Computed values

Within PBE, B1 CsCl is found to have a calculated band gap of 5.04 eV. When CsCl (Pm-3m) is measured, the band gap is 8.3 eV. Within optB88-vdW, rock-salt SnTe in Fm-3m (remark: doubtful: the gap is so narrow that the bands may be crossed or inverted) is found to have a calculated band gap of 0.13 eV. In the lab, it shows a band gap of 0.3 eV (rock-salt, 0 K, direct). Within PBE, monoclinic ordered Ge0.5Sn1.5C3 in Cm is found to have a calculated band gap of 0.00 eV. Within LAK, K3InCl6 in Fm-3m (at 3 GPa) is found to have a calculated band gap of 5.18 eV. trigonal In4TeSeS2 in P3m1 was studied in HSE06@PBE, where its calculated band gap equals 0.72 eV. Within PBE, orthorhombic In2Sc2YN5 in Immm (+2% biaxial strain in the (100) plane, other dimensions held) is found to have a calculated band gap of 1.13 eV. orthorhombic Pb2SbNbO6 in Pmm2 was studied in PBE, where its calculated band gap equals 0.67 eV. rhombohedral Rb2TeCl3Br3 in R3m (+1.5% uniaxial strain along [11-20]) was studied in HSE06@PBE, where its calculated band gap equals 2.87 eV. orthorhombic GaB7N8 in Imm2 (at 1.5 GPa) was studied in LDA, where its calculated band gap equals 0.93 eV. ScCu2AlO4 in P2/m was studied in GW (G₀W₀@PBE), where its calculated band gap equals 3.04 eV. tetragonal ZrHfPb2O6 in P4/mmm was studied in HSE06, where its calculated band gap equals 3.48 eV. cubic perovskite LaScO3 in Pm-3m was studied in PBE, where its calculated band gap equals 2.82 eV. When LaScO3 (Pnma) is measured, the band gap is 6.0 eV (onset of optical conductivity). Within SCAN, tetragonal SnTiPb2O6 in P4mm is found to have a calculated band gap of 2.06 eV. monoclinic Sc5YN6 in C2/m was studied in LDA, where its calculated band gap equals 0.00 eV. Within PBE, zinc-blende ZnS (-1% uniaxial strain along [110]) is found to have a calculated band gap of 1.99 eV. In the lab, unstrained ZnS (sphalerite, F-43m) shows a band gap of 3.6 eV (at Γ). rhombohedral ZnSnSe2 in R-3m was studied in B3LYP (remark: doubtful: the step to a band edge, which was taken from another method's bands, may not hold here), where its calculated band gap equals 0.98 eV. Within WC, rock-salt AlN is found to have a calculated band gap of 4.54 eV. As measured, AlN (phase not stated) has a band gap of 6.2 eV (extrapolated to 0 K, Varshni fit). hexagonal MnTe in P63/mmc (+1.2% biaxial strain in the (0001) plane) was studied in PBEsol, where its calculated band gap equals 0.00 eV. Experimentally, unstrained MnTe (hexagonal, P63/mmc) has an optical gap of 1.25 eV (300 K, optical absorption and reflection). L12 AuNi3 was studied in PBEsol, where its calculated band gap equals 0.00 eV. Within PBEsol, tetragonal Co9NbTa2 in P4/mmm (at 10 GPa) is found to have a calculated band gap of 0.00 eV. AgAsO2 in C2 (+1.5% uniaxial strain along [001], other dimensions held) was studied in HSE06@PBE, where its calculated band gap equals 3.57 eV. Within PBEsol, Pb2GeSe3 in P-3m1 (+2.4% shear strain between [0001] and [1-100]) is found to have a calculated band gap of 0.00 eV. hexagonal NaK5S3 in P-62m was studied in PBE, where its calculated band gap equals 1.42 eV. rhombohedral PbMgPAs in R3m (on the lattice of MgGePAs) was studied in PBEsol, where its calculated band gap equals 0.00 eV.